Simulation summary

* copper indium selenide (CuIn₃Se₅) (P1): AMSET without the carriers' screening of phonons (r²SCAN's bands fitted to HSE06's, with spin-orbit coupling) POP share of the total electron scattering rate at 600 K (pure crystal) 96 %, n-type power factor anisotropy at 600 K (AMSET, best-axis peak over worst-axis value at the same doping) 1.2, peak n-type thermoelectric power factor S²σ at 600 K along the most favorable axis, from AMSET 5.7 μW/(cm K²), n-type electrical conductivity from AMSET at a carrier density of 10¹⁹ cm⁻³ and T = 600 K 230 S/cm, AMSET-calculated mobility at 600 K for an electron concentration of 10¹⁹ cm⁻³ 144 cm2/V·s
* samarium mercury tungsten oxide (SmHgW₂O₈) (P1̄), (011̄) surface: r²SCAN+rVV10 E_surf 0.80 J/m2
* Cd₄In₈Sn₄AsP₁₅ (Cm), (010) surface: r²SCAN+rVV10 E_surf 0.83 J/m2
* NbSbO₄ (Pna2₁): DFT-r2SCAN volume per atom 13.6 Å3/atom [expt.: volume = 13.47 Å³/atom (diffraction)]